DFT results

C₃Ta₂Ti(101̄0) (P3̄m1), 8.2 Å film
functional: PBE
near-Fermi-level density of states (DOS, window half-width ≈ 0.2 eV): 0.384 states/eV per atom

B₄NbV (Immm)
functional: PET-MAD-S 1.6 (machine-learned potential)
atomic volume: 9 Å3/atom

thallium tetrafluoroaluminate (P4/mmm)
functional: r2SCAN
lattice constant a: 3.638 Å
unit-cell edge length c: 6.315 Å
density: 6.105 g cm⁻³
avg. NN distance rNN: 1.980 Å
avg. distance from Al to its 6 NNs: 1.804 Å
experiment: a = 3.649, c = 6.414 Å (diffraction), density 6.09 g/cm³ (tetragonal)

AlAsGaN(112̄0) (P3m1), 7.0 Å film
functional: r2SCAN
CBM depth below vacuum: 3.8 eV

CHfN₂Ti₂ (Imm2)
functional: BLYP
near-Fermi-level density of states (DOS, window half-width ≈ 0.2 eV): 0.367 states/eV per atom

germanium carbide, sheet
functional: GFN1-xTB (tight binding)
computed band gap Eg: 2.4 eV

Sr3GaN3 (P63/m), (0001) surface, 13.4 Å film
functional: HSE06@PBE
ionisation energy: 4.2 eV

tetrataenite (FeNi)
functional: PBE
atomic volume: 11 Å3/atom
experiment: volume 11.49 Å³/atom (diffraction)